First-principles data

* KTaO3 (Cmmm): HSE06 formation enthalpy -2.7 eV/atom [lab value: KTaO3 (perovskite, Pm-3m): formation enthalpy = -1408 kJ/mol (powder, calorimetry)]
* Ru2PtAl3 (No. 123): HSE06 (remark: doubtful: it includes the strain energy of another functional's geometry) formation enthalpy -1.0 eV/atom
* YWO4 (Cmmm): HSE06 formation enthalpy -2.6 eV/atom
* MgHfF6 (Fm-3m): PBEsol formation enthalpy -3.8 eV/atom
* Al5P2As2Sb (No. 44): PBEsol formation enthalpy -0.4 eV/atom
* CaMgIn2 (No. 225): r2SCAN formation enthalpy -0.4 eV/atom
* LaScSi (No. 129): LAK formation enthalpy -0.6 eV/atom
* Cd2Zn3S5 (No. 44): HSE06 (remark: doubtful: it includes the strain energy of another functional's geometry) formation enthalpy -0.9 eV/atom
* Mg2HgTe3 (No. 9): r2SCAN formation enthalpy -0.8 eV/atom
* YTiAl4 (F-43m): HSE06 formation enthalpy -0.4 eV/atom
* Au5ZnAl2 (No. 65): SevenNet-l3i5 (machine-learned potential) (remark: doubtful: it relaxed to a cell whose proportions differ from the given one's by over 8%) formation enthalpy -0.3 eV/atom
* ScAlTa2O8 (No. 65): PBEsol formation enthalpy -3.1 eV/atom
* RbHg2InSe4 (No. 23): LDA formation enthalpy -0.6 eV/atom
* TaRuIrRh (No. 47): PBEsol formation enthalpy -0.5 eV/atom
* Ba2ZnGe (No. 160): PBEsol formation enthalpy -0.4 eV/atom
* InB2AlN4 (I-4): vdW-DF3-opt2 formation enthalpy -0.8 eV/atom
* NaLa2CsTe4 (No. 10): AM05 formation enthalpy -1.4 eV/atom
* TaNiGe (No. 187): r2SCAN formation enthalpy -0.3 eV/atom
* GeHgS2 (No. 164): r2SCAN formation enthalpy -0.2 eV/atom
* Zr3Sc3Ru2Pt4 (No. 139): MACE-MPA-0 (machine-learned potential) formation enthalpy -1.0 eV/atom
* Co2VSi2 (No. 139): PBEsol formation enthalpy -0.4 eV/atom
* NaGeH (No. 11): MS2 (remark: doubtful: it includes the strain energy of another functional's geometry) formation enthalpy -0.1 eV/atom
* Mg2CdTe3 (No. 9): TM formation enthalpy -0.7 eV/atom
* Ni2AlSi2 (No. 164): HSE06 formation enthalpy -0.5 eV/atom